First-principles data

[DFT-HSE06] half-Heusler TiIrAs (F-43m): calculated band gap = 1.6 eV
[DFT-HSE06] MgTiNi2Sb2 (#122): calculated band gap = 0.5 eV; vs measured: MgTiNi2Sb2 (alloy, F-43m): band gap = 0.22 eV (thermal activation of electrical conductivity)
[DFT-HSE06] FeSn3Se (#221): calculated band gap = 0.8 eV
[DFT-r2SCAN] ScHfZrAl (#47): calculated band gap = 0.0 eV
[DFT-HSE06] catamarcaite (Cu6GeWS8): calculated band gap = 2.1 eV
[DFT-r2SCAN] Cu3Ag (#59): calculated band gap = 0.0 eV
[DFT-r2SCAN] YFeAl5 (#123): calculated band gap = 0.0 eV
[DFT-HSE06] Ba4OSe2S (#74): calculated band gap = 2.6 eV